Computed values

We ran DFT-PBEsol on Zr3MoN4 (Cmmm) and found that its atomic volume is 11.3 Å^3/atom. When KNaFe₄As₄ (Cmmm) (antiferromagnetic order between adjacent (001) planes) is calculated with DFT-PBE, the magnetization M is 0.18 μB per atom. We ran MACE-MPA-0 (machine-learned potential) on Hg₄Sb (R3̄m) (external pressure of 4.5 GPa) and found that its atomic volume is 24.0 Å^3/atom. We ran DFT-PBEsol on Bi₂RuFeO₆ (R3) and found that its density of states within about 0.2 eV of the Fermi energy is 0.674 states/eV per atom, its spin polarisation of the electronic states near the Fermi level is 21.77 % and its largest local magnetic moment (spin contribution) is 3.598 μB. We ran mBJ on Ga₂Al₂SnO₈ (C2/m) (+3% [001] uniaxial strain, lateral dimensions fixed) and found that its hole effective mass mh* harmonically averaged over directions is 3.229 m₀. When Lu₄Mn₇Ge₆ (Im3̄m) is calculated with DFT-PBE, the unit-cell parameter a is 8.266 angstrom. We ran DFT-PBEsol on NaBa₄Bi₃O (I4/mcm) (uniaxial [001] strain of +2%) and found that its atomic volume is 36.0 Å^3/atom. We ran DFT (LDA) on cubic perovskite CsCaCl3 (Pm-3m) (remark: without LO-TO splitting) and found that its top zone-centre optical mode is 303 cm^-1. When Pd2Ge (Pnma) is calculated with DFT (LDA), the atomic volume is 14.6 Å^3/atom. When GePtF₆ (R3̄m) is calculated with DFT-PBEsol (remark: doubtful), the hole effective mass mh* harmonically averaged over directions is 2.496 m₀. When TiWTaC3 (C2/m) is calculated with PW91 (remark: doubtful: it includes the strain energy of another functional's geometry), the energy per atom referenced to the Imm2 atomic arrangement is 3.482 meV per atom. We ran revTPSS on InAlN₂ (R3m) (+1.6% [0001] uniaxial strain, lateral dimensions fixed) and found that its ΔE vs. the undeformed cell is 3.057 meV per atom and its stress along the uniaxial loading direction (positive for tension) is 5.338 GPa. When In2AuSb3 (Cc) is calculated with DFT-PBEsol, the heat of formation is 0.05 eV/atom. When NbMoSe₂Te₂ (P6̄m2) (ε_biax = +2% in the (0001) plane, all other strains zero) is calculated with optB88-vdW, the density of states within about 0.2 eV of the Fermi energy is 0.670 states/eV per atom, the ΔE vs. the undeformed cell is 9.965 meV per atom and the mean in-plane normal stress in the tension-positive convention is 3.007 GPa. We ran DFT-PBE on RbKBrI (P4/mmm) ((001)-plane biaxial strain: +1.2%) and found that its strain along the (001) plane normal is -0.381 %. We ran DFT-PBEsol on VNbO₄ (Imm2) (remark: doubtful) and found that its density of states within about 0.2 eV of the Fermi energy is 0.224 states/eV per atom and its spin polarisation of the electronic states near the Fermi level is 81.83 %. When Tl₃AsSe₂S (Cm) (uniaxial [001] strain of -1.6%) is calculated with DFT (LDA), the atomic volume is 26.0 Å^3/atom. We ran CHGNet 0.3.0 (machine-learned potential) on niobium and found that its atomic volume is 18.5 Å^3/atom. Experiment gives it a volume of 18.56 Å³/atom (diffraction). When pyrophanite (manganese titanate) (ε_biax = -4.5% in the (0001) plane, all other strains zero) is calculated with DFT-PBE, the calculated bandgap is 0.70 eV. We ran PET-OMat-S+D3(BJ) (machine-learned potential) on GaAlBi₂ (P4̄m2) (uniaxial [001] strain of +1%) and found that its ΔE vs. the undeformed cell is 0.418 meV per atom and its stress along the uniaxial loading direction (positive for tension) is 0.404 GPa. We ran DFT-PBE on CsRbLi4Br6 (C2/m) and found that its crystallographic density Dx is 3.413 g/cm3, its mean nearest-neighbour (NN) spacing is 2.763 angstrom, its unit-cell parameter a is 7.315 angstrom, its unit cell dimension b is 13.51 angstrom, its c is 7.313 angstrom and its β (conventional cell) is 102.3 deg. We ran PET-OMat-S (machine-learned potential) on MgCd₂HgTe₄ (Pm) and found that its atomic volume is 36.0 Å^3/atom. We ran DFT-PBEsol on Na3InF6 (Fm-3m) (at 20 GPa) and found that its unit-cell parameter a is 7.813 angstrom, its crystallographic density Dx is 4.148 g/cm3, its mean nearest-neighbour (NN) spacing is 2.109 angstrom, its d_min(In–first shell) is 1.964 angstrom, its longest In bond length in the first coordination shell is 1.964 angstrom and its dilatation ΔV/V is -21.25 %. We ran PET-OMAD-S (machine-learned potential) on Hf₄C₃N (Cmmm) (uniaxial [100] strain of -1.5%) and found that its ΔE vs. the undeformed cell is 3.357 meV per atom and its stress along the uniaxial loading direction (positive for tension) is -6.036 GPa. We ran DFT-PBEsol on SrAs2O6 (P-31m) and found that its calculated direct band gap is 3.782 eV. When InScAl₂O₆ (P2₁/c) (ε_biax = +1% in the (001) plane, all other strains zero) is calculated with DFT-r2SCAN, the calculated direct band gap is 2.612 eV. When In3Al2NSb4 (R3m) is calculated with DFT-PBEsol, the atomic volume is 28.5 Å^3/atom. When V₆AlIn (Pm3̄) is calculated with SevenNet-l3i5 (machine-learned potential), the heat of formation is -0.01 eV/atom. When GeSnSSe (R3m) is calculated with DFT-PBEsol (remark: without LO-TO splitting), the top zone-centre optical mode is 205 cm^-1. We ran DFT-PBEsol on TiSiC2 (P63mc) and found that its electron band mass is 0.35 m₀. When Ce3ZrO8 (P4/mmm) (started as P4/mmm) is calculated with DFT-PBEsol, the unit-cell parameter a is 3.753 angstrom, the c is 10.66 angstrom, the crystallographic density Dx is 7.069 g/cm3, the mean nearest-neighbour (NN) spacing is 2.289 angstrom and the shortest interatomic distance involving Zr is 2.247 angstrom. When GeZn₂PSb (P4mm) (external pressure of 6 GPa) is calculated with DFT-PBEsol, the density of states within about 0.2 eV of the Fermi energy is 0.353 states/eV per atom.